First-principles data

DFT (r2SCAN) predicts that defect chalcopyrite HgAl2Te4 has a mean atomic volume of 33 Å^3/atom. r2SCANh predicts that Na3GeTe3 in P21/c (remark: without LO-TO splitting) has a maximum zone-center phonon frequency (no LO-TO splitting) of 276 1/cm. r2SCAN+rVV10 gives the tin sulfide Sn6S5 in C2/m a volumetric mass density of 5.40 g/cm³, a formation energy ΔE_cp relative to the most competing phases of 152 meV/atom, a cohesive energy per atom of 3.61 eV atom⁻¹ and a total DOS at the Fermi energy of 0.22 per eV per atom. DFT (r2SCAN) gives the (001) face of Sc-Ti-Pt compound Sc2TiPt3 in Immm a vacuum work function of 3.6 eV. DFT (r2SCAN) gives 9R-barium manganese trioxide a net magnetic moment μ of 0.0 Bohr magnetons per atom. Boltzmann equation in r2SCAN+rVV10 gives Cu2SiTe3 in Cc a ratio of maximum to minimum directional lattice thermal conductivity at 300 K from the Boltzmann transport equation with the r2SCAN functional of 1.07, a minimum over directions of the lattice thermal conductivity κ_l at 300 K from r2SCAN Boltzmann transport of 6.78 W/(m K), a mean phonon Γ/ω (r2SCAN+vdW, 300 K) of 1.2 % and an average κ_L at 300 K (BTE, r2SCAN) of 6.99 W/(m K). a calculation of effective masses (r2SCAN on HSE06's structure, without spin-orbit coupling) gives WZ indium monophosphide an electron DOS mass of 0.09 m0, a m*_DOS,h of 1.13 m0, a ⟨m_h*⟩ of 0.73 m0, a smallest vertical gap to the next band up among states near the conduction band edge of 0.34 eV, a smallest principal value of the conduction-band effective mass tensor of 0.08 m0 and a maximum directional electron effective mass of 0.10 m0. Experimentally, InP (P63mc) has a hole mass of 0.81 m_e (nanostructure, along c, magneto-photoluminescence up to 29 T) and an electron mass of 0.078 m_e (nanostructure, along c, magneto-photoluminescence up to 29 T). r2SCAN+rVV10 gives stillwellite-type NdSiBO5 in P31 an E_form of -3.3 eV atom⁻¹. DFT (r2SCAN) gives C14 Laves phase Mg2Cu3Si a phonon-limited resistivity at 300 K along the most conductive direction (r2SCAN, with any spin-orbit correction) of 4.42 micro-ohm cm. anisotropic Eliashberg theory in r2SCAN gives Y3AsSe2 in Immm an anisotropic Eliashberg T_c (r2SCAN, with any spin-orbit correction) of 0.2 K. DFT (r2SCAN) predicts that the (112) surface of ErNiAl4 in Cmcm (no spin) has a vacuum work function of 4.3 eV. Boltzmann equation in r2SCAN gives Be2SnGeAs4 in I-4 a Wigner coherence term as a fraction of the total lattice thermal conductivity at 300 K (r2SCAN, Boltzmann transport) of 0.21 %, a r2SCAN anisotropy ratio (max/min) of the lattice thermal conductivity κ_L at 300 K of 1.19, a smallest principal value of the lattice thermal conductivity tensor at 300 K calculated with the r²SCAN functional of 26.8 W/(m K), a mean relative phonon linewidth at 300 K (r2SCAN) of 0.3 % and an average κ_L at 300 K (BTE, r2SCAN) of 30.24 W/(m K). DFT-PBEsol predicts that magnesium antimonate (MgSb2O6) in P42/mnm (temperature: 300, grain: 50) has a κ_lat,c (300 K, BTE, PBEsol) of 27.95 W/(m K). r2SCANh predicts that tetragonal scheelite BiVO4 in I41/a has an E_form of -2.1 eV atom⁻¹. DFT (r2SCAN) gives the lanthanum silver zinc silicide La3Ag2Zn2Si4 in Immm an E_form of -0.6 eV atom⁻¹. DFT (r2SCAN) gives the (111) face of Hf-Zn-Al compound HfZnAl2 in P4/mmm a vacuum work function of 4.5 eV. DFT (r2SCAN) predicts that the (10-14) surface of Zr3TaCo8 in R3m has a surface energy γ of 2.4 J/m². derived from AMSET without the carriers' screening of phonons (r2SCAN's bands fitted to HSE06's, with spin-orbit coupling), and from the phonons' Boltzmann equation (r2SCAN+rVV10) predicts that Cd2ZnS3 in Cc has a dimensionless figure of merit at 600 K, optimized over hole concentration, with the phonon thermal conductivity scaled from 300 K of 0.232. DFT (r2SCAN) predicts that the (001) face of yttrium hafnium nitride Y4HfN5 in I4/m has a vacuum work function of 1.7 eV. DFT (r2SCAN) predicts that the Mg-Ag-In compound MgAgIn2 in P4/mmm has a bulk modulus B_0 of 58 GPa. r2SCAN+rVV10 predicts that the (010) surface of Na2PtSe2 in Cmc21 has a surface energy γ of 0.6 J/m². r2SCAN's bands fitted to HSE06's (with spin-orbit coupling) gives the bismuth aluminum sulfide Bi3AlS6 in Cmc21 an input bandgap (HSE06+SOC) of 1.53 eV. the Boltzmann equation for a metal (r2SCAN, scaled by Ziman's formula, with PBEsol's spin-orbit correction) predicts that the hafnium titanium carbide Hf4TiC5 in I4/m has a phonon contribution to the resistivity at 77 K from Ziman's formula with the r2SCAN functional and any spin-orbit coupling (SOC) correction of 1.17 micro-ohm cm. DFT (r2SCAN) gives La2Fe2Si2N in C2/m a maximum atomic magnetic moment μ_max of 2.03 Bohr magnetons, a saturation magnetization of 0.00 T, a magnitude of the spin polarisation P at the Fermi energy of 0.00 % and an energetic preference for ferromagnetism over the lowest-lying alternative ordering of -199 meV per magnetic atom.